Calculated properties

crystal	symmetry	case	functional	remark	result	measured
Ni3Pd3In2Sn4	Imm2	-	r2SCAN meta-GGA	-	average distance d_avg from Pd to the 10 nearest atoms 2.733 Å	-
CdHg4SeTe4	R3m	+4.5% biaxial strain in the (11-20) plane, other dimensions held	SevenNet-l3i5 (machine-learned potential)	-	wavenumber of the lowest-lying optical phonon at the Brillouin zone centre (negative if imaginary) 17.34 cm⁻¹	-
monoclinic Cd₃Zn₃Se₂Te₄	Cm	-	HSE06 hybrid DFT	-	theoretical bandgap energy 1.21 eV	-
Al2InGa2As5	Cm	+2.4% biaxial strain in the (010) plane, other dimensions held	r2SCAN meta-GGA	-	strain energy per atom 14.08 meV/atom; average in-plane stress (σ_xx + σ_yy)/2 (tensile > 0) 3.739 GPa	-
KBiSSe	R3m	-	DFT (PBEsol)	-	mean atomic volume 28.1 Å^3/atom	-
TaPt2Cu	Pmmm	-	HSE06 hybrid DFT	-	E_f -0.62 eV per atom	-
tetragonal Cs₂BaCl₂Br₂	I4/mmm	-	HSE06+BSE	-	ground-state direct-exciton binding energy 1.169 eV; energy of the first bright exciton 4.243 eV; n at 589 nm including e–h interaction 1.748	-
Cd2HgZnS4	P3m1	-	rMS-RPBEl	-	effective mass of electrons 0.12 m_e	-
Pb2Sn2Se2TeS	Cm	-1.6% uniaxial strain along [010]	HSE06 hybrid DFT	doubtful: the cells may differ in a second way, such as a distortion that only some of them made, so their differences needn't come from the stated change	wavenumber of the lowest-lying optical phonon at the Brillouin zone centre (negative if imaginary) 24.88 cm⁻¹	-
BiCuO4	Cmmm	-1% biaxial strain in the (001) plane	HISS	doubtful: it relaxed to a cell whose proportions differ from the given one's by over 8%	mean atomic volume 11.0 Å^3/atom	-
tetragonal YScTe	P4/nmm	-	SOGGA	-	theoretical bandgap energy 0.00 eV	-
β-ZnMoO₄	-	biaxially strained by -3% in the (100) plane	DFT (PBEsol)	without LO-TO splitting	top zone-centre optical mode 866 cm⁻¹	unstrained ZnMoO4 (P2/c): highest zone-centre phonon = 878 cm⁻¹ (powder, FT-Raman)
hexagonal HoCo₃B₂	P6/mmm	under uniaxial strain of +1.5% in the [112̄0] direction	HSE06 hybrid DFT	-	maximum site-projected spin moment 3.961 Bohr magnetons	unstrained HoCo3B2 (phase not stated): ordered moment = 5.08 μB (for Ho, 4.5 K, neutron diffraction)
hexagonal NiSn	P6₃/mmc	-	MACE-MPA-0 (machine-learned potential)	-	mean atomic volume 17.7 Å^3/atom	volume = 18.18 Å³/atom (diffraction)
cubic Y₃InN	Pm3̄m	-	AM05+U	-	wavenumber of the lowest-lying optical phonon at the Brillouin zone centre (negative if imaginary) 113.8 cm⁻¹	-
tetragonal Ti₄Zr	I4/m	-	r2SCAN+D3(BJ)+SOC	-	mean atomic volume 18.1 Å^3/atom	-
SrPbF6	R-3	-	r2SCAN meta-GGA	-	theoretical bandgap energy 4.68 eV	-
monoclinic Ge₇Si	Cm	-	DFT-LDA	without LO-TO splitting	top zone-centre optical mode 394 cm⁻¹	-
trigonal HfTaGaC	P3̄m1	+1% biaxial strain parallel to (112̄0), zero out-of-plane strain	DFT (PBEsol)	-	wavenumber of the lowest-lying optical phonon at the Brillouin zone centre (negative if imaginary) 55.68 cm⁻¹	-
BeS	P42/mnm	+0.5% uniaxial strain along [001]	PBEsol on HSE06 bands with spin–orbit coupling	-	orientation-averaged electron mobility at room temperature 381.3 cm²/Vs; electron mobility μ_e in the loading direction at room temperature 341.1 cm²/Vs; mean electron mobility transverse to the applied stress at room temperature 401.4 cm²/Vs; directionally averaged hole mobility at room temperature 107.9 cm²/Vs; hole mobility along the stress direction at room temperature 83.78 cm²/Vs; average hole mobility perpendicular to the stress at room temperature 120.0 cm²/Vs	-
rhombohedral Ga₅P₂As₂Sb	R3m	pressure: 1.5 GPa	HSE06 hybrid DFT	-	theoretical bandgap energy 0.59 eV	-
triclinic Mg₃Hf₄Zr₂	P1̄	pressure: 1 GPa	r2SCAN meta-GGA	-	wavenumber of the lowest-lying optical phonon at the Brillouin zone centre (negative if imaginary) 81.37 cm⁻¹	-
BiCuO2	P63/mmc	-	r2SCAN meta-GGA	-	effective mass of electrons 0.41 m_e	-
BaSrZnTeO6	F-43m	-	SevenNet-0 (machine-learned potential)	-	longitudinal wave speed c_L in a polycrystal 5.369 km/s; polycrystalline transverse sound velocity 2.805 km/s; Debye temperature (elastic) 391.6 K	-